When Sc2HfN (scandium hafnium nitride) [#71] (biaxially strained by -2.4% in the (001) plane) is calculated with PBEsol, the volume is 17 Å³/atom.
As measured, C (Fd-3m) has a volume of 5.67 Å³/atom (323 K, diffraction). We ran CAM-B3LYP on diamond (C) and found that its volume is 6 Å³/atom.
When SrAg2GaZn intermetallic [#44] is calculated with r2SCAN+D3(BJ), the volume is 21 Å³/atom.
When unstrained IrW (Pmma) is measured, the volume is 14.78 Å³/atom (diffraction). We ran PBEsol on B19 IrW (biaxially strained by -0.75% in the (100) plane) and found that its volume is 15 Å³/atom.
We ran HSEsol+SOC on MoPtAl2 intermetallic [#123] and found that its volume is 14 Å³/atom.
When TiZrAg intermetallic [#107] is calculated with r2SCAN+SOC, the volume is 19 Å³/atom.
We ran MACE-MPA-0 (machine-learned potential) on IrPt3Si8 (iridium platinum silicide) [#221] and found that its volume is 16 Å³/atom.
Measurements on NaBaBi (P-62m) find a volume of 36.16 Å³/atom (diffraction). When NaBaBi intermetallic [#216] is calculated with r²SCAN, the volume is 43 Å³/atom.
When Ta2NbV3Mn6 [Cmmm] is calculated with SG4, the volume is 13 Å³/atom.
In the lab, Lu2O3 (I213) shows a volume of 13.94 Å³/atom (diffraction). We ran MACE-MPA-0+D3(BJ) (machine-learned potential) on Lu2O3 [Pnma] and found that its volume is 12 Å³/atom.
When MgCd2STe2 [#119] is calculated with PET-OMAD-S+D3(BJ) (machine-learned potential), the volume is 29 Å³/atom.
We ran SCAN+rVV10 on TiAg3 intermetallic [#194] and found that its volume is 17 Å³/atom.
When AgHg2TlTe4 (silver mercury thallium telluride) [#121] is calculated with LDA, the volume is 33 Å³/atom.
When RbGeH3 [P21/m] is calculated with PBEsol, the volume is 18 Å³/atom.
When ordered Sr0.5Ca0.5Cl2 [#65] is calculated with PBEsol, the volume is 30 Å³/atom.
Experiment gives Zr3GeO8 (I-42m) a volume of 10.91 Å³/atom (diffraction). When Zr3GeO8 [#121] is calculated with PET-MAD-S 1.6 (machine-learned potential), the volume is 11 Å³/atom.